Formula, Space group, System, Functional, Result, experiment
stannite Ag2SnTe4Zn, -, -, GGA-PBEsol, C44 21.23 GPa; Poisson's ratio (Voigt–Reuss–Hill average) 0.357; longitudinal acoustic velocity (polycrystalline average) 3.310 km s⁻¹; polycrystalline transverse sound velocity 1.561 km s⁻¹; elastic-constant Debye temperature TD 166.1 K, -
GeO8Zr3, "I-42m, tetragonal", ε_biax = +2% in the (110) plane, GGA-PBEsol, cell volume per atom 11.1 Å3/atom, unstrained GeO8Zr3 (I-42m): volume = 10.91 Å³/atom (diffraction)